Q: What does LAK give for O5SeSn2 (P-421c, no. 114)?
A: The calculated smallest direct gap is 3.261 eV.

Q: What does HSE06 give for OSSb (I4/mmm, no. 139) (remark: doubtful)?
A: The calculated smallest direct gap is 1.342 eV.

Task: estimate the PBEsol result for Ag3InO8P2 (C2/m, no. 12) (+3% biaxial strain in the (001) plane).
Answer: calculated smallest direct gap 1.290 eV

Q: What does HSE06+D3(BJ) give for CdO4SnZn2 (Imm2, no. 44) (on the lattice of MgSnZn2O4)?
A: The calculated smallest direct gap is 2.376 eV.

Q: What does HSE06 give for Ca3VN3 (Cmcm)?
A: The calculated smallest direct gap is 1.914 eV.

Q: What does HSE06 give for La2O6SnSr (R3, no. 146)?
A: The calculated smallest direct gap is 5.457 eV.

Task: estimate the PBEsol+D3 result for N3PZn2 (Cmc21, no. 36).
Answer: calculated smallest direct gap 3.391 eV

Q: What does rVV10 give for PbS2Sn (Amm2, no. 38)?
A: The calculated smallest direct gap is 0.821 eV.

Task: estimate the RS-DDH result for C20H8S2 (P21/c, no. 14).
Answer: calculated smallest direct gap 3.390 eV

Q: What does DD-r2SCANH give for C6H11NO5 (P1)?
A: The calculated smallest direct gap is 9.319 eV.

Q: What does r2SCAN+D3(BJ) give for β-O2Te (Pbca, no. 61) (-3% biaxial strain in the (001) plane)?
A: The calculated smallest direct gap is 2.467 eV.
In experiments on unstrained O2Te (Pbca), the optical gap is 3.7 eV (optical absorption).

Task: estimate the HSE06+D3(BJ) result for C6H4BCl3N2S (C2/m, no. 12).
Answer: calculated smallest direct gap 2.933 eV

Q: What does HSE06 give for CdAlCl5 (Immm)?
A: The calculated smallest direct gap is 3.034 eV.

Q: What does LDA give for ordered ZnS0.5Se0.5 (I-42d, no. 122)?
A: The calculated smallest direct gap is 1.498 eV.

Q: What does HSE06 give for Ba2PbO2S2 (P21/m)?
A: The calculated smallest direct gap is 2.384 eV.

Task: estimate the HSE06 result for Ag3Al2InSe6 (I212121, no. 24).
Answer: calculated smallest direct gap 1.772 eV and energy relative to the I-4 order 0.830 meV/atom